DFT results

CAM-B3LYP run on Cs2Ba2STe2 (C2/m, no. 12), at the lattice parameters of Cs2Pb2STe2 finished: calculated smallest direct gap = 5.702 eV
DFT-PBEsol run on beta-Mg2V2O7 finished: calculated smallest direct gap = 2.776 eV
HSE12s+SOC run on Hg2Zn5Te7 (I-4m2, no. 119) finished: calculated smallest direct gap = 1.020 eV, hole mass (harmonic mean over directions) = 0.191 m_e
DD-RSH-CAM run on C3H6WN2O6 (P21/m, no. 11) finished: calculated smallest direct gap = 6.846 eV
evGW0@PBEsol run on BaSrAu2O8 (P1, no. 1) finished: calculated smallest direct gap = 2.296 eV
DFT-r2SCAN run on Sr2Fe2OSe2F2 (I4/mmm), spins alternating (101) planes finished: calculated smallest direct gap = 1.077 eV
DFT-HSE06 run on TlIn4I5 (R-3m, no. 166) finished: calculated smallest direct gap = 1.989 eV, shear modulus (Hill average) = 5.90 GPa, Young's modulus (Hill average) = 15.50 GPa, elastic constant C11 = 21.53 GPa, elastic constant C12 = 8.15 GPa, elastic constant C13 = 11.89 GPa
DFT-r2SCAN run on Ba2GeSe2S2 (P21/m, no. 11), at the lattice parameters of Ba2SiSe2S2 finished: calculated smallest direct gap = 2.204 eV
HSE06+D3 run on In7GaSe4S4 (P3m1, no. 156), -1.5% strain applied along the [0001] axis finished: calculated smallest direct gap = 1.362 eV
evGW0@PBEsol run on Cu2ZnCdGa2S6 (P1), -1.2% biaxial strain in the (001) plane finished: calculated smallest direct gap = 1.348 eV
r2SCAN+D3(BJ) run on CCl2F3I (Cmce, no. 64), +2.4% strain applied along the [001] axis finished: calculated smallest direct gap = 2.420 eV
DFT-HSE06 run on Pb2S3 (P21/c), at 2 GPa finished: calculated smallest direct gap = 2.007 eV
HSE06+D3 run on Ga3AlSe3S (P3m1, no. 156), -0.75% (0001) biaxial strain finished: calculated smallest direct gap = 2.461 eV, energy relative to the unstrained cell = 1.263 meV/atom, mean in-plane stress, positive in tension = -0.996 GPa
DFT-PBEsol run on HgCd4SSe4 (R3m, no. 160), at the lattice parameters of HgZn4SSe4 finished: calculated smallest direct gap = 0.256 eV
DSH run on CdClI (C2/m, no. 12) finished: calculated smallest direct gap = 4.516 eV
LAK run on SrBi2SnO6 (R3, no. 146), -2.4% (10-10) biaxial strain finished: calculated smallest direct gap = 3.594 eV
DFT-HSE06 run on Rb3NaAu2Sb2 (Pm, no. 6), at the lattice parameters of K3NaAu2Sb2 finished: calculated smallest direct gap = 1.450 eV
DD-RSH-CAM run on chalcopyrite AgAlSe2 (I-42d, no. 122), -1% (001) biaxial strain finished: calculated smallest direct gap = 2.695 eV; vs experimental value: unstrained AgAlSe2 (I-42d): band gap = 2.7 eV (powder, diffuse reflectance)
DFT-r2SCAN run on SrInAlF6 (P312, no. 149), at the lattice parameters of CaInAlF6 finished: calculated smallest direct gap = 4.235 eV
DFT (LDA) run on BaSrTi2O6 (P4/mmm, no. 123), +1.6% (001) biaxial strain finished: calculated smallest direct gap = 1.901 eV; vs experimental value: BaSrTi2O6 (alloy, Pm-3m): smallest direct gap = 3.96 eV (film, optical transmittance)
QSGW run on Cl (Cmce, no. 64), +0.75% strain applied along the [100] axis finished: calculated smallest direct gap = 7.538 eV
r2SCAN-L run on Mg3Al3Si2TaO14 (P321, no. 150) finished: calculated smallest direct gap = 4.666 eV
revPBE0 run on anatase-type SnO2 finished: calculated smallest direct gap = 4.688 eV; vs experimental value: SnO2 (tetragonal, P42/mnm): band gap = 3.6 eV
DFT-HSE06 run on LuOF (R-3m, no. 166) finished: calculated smallest direct gap = 6.957 eV
r2SCAN0 run on SrPdBr6 (R-3m, no. 166) finished: calculated smallest direct gap = 1.996 eV
DFT-HSE06 run on CsRbPdC2 (P3m1, no. 156) finished: calculated smallest direct gap = 2.561 eV
GW (G0W0 from r2SCAN) run on KInP2S7 (C2, no. 5) finished: calculated smallest direct gap = 3.740 eV
HSEsol run on Cu2CdGeTe4 (I-4, no. 82), -1.5% (001) biaxial strain finished: calculated smallest direct gap = 0.448 eV
MN12-SX run on MgCdHgTe3 (C2221, no. 20) (remark: doubtful: differences from other cells or methods may come from unequal k-meshes, smearings or other settings) finished: calculated smallest direct gap = 1.437 eV
HSEsol run on LiCa2AgCl6 (R3, no. 146), at 1 GPa finished: calculated smallest direct gap = 5.171 eV, median energy of the optical transitions = 10.66 eV
DFT-HSE06 run on InAl3As3Sb (Amm2) finished: calculated smallest direct gap = 1.274 eV, hole mass (harmonic mean over directions) = 0.213 m_e
vdW-DF2 run on Sr2TaNO3 (Immm, no. 71), at 6 GPa finished: calculated smallest direct gap = 0.689 eV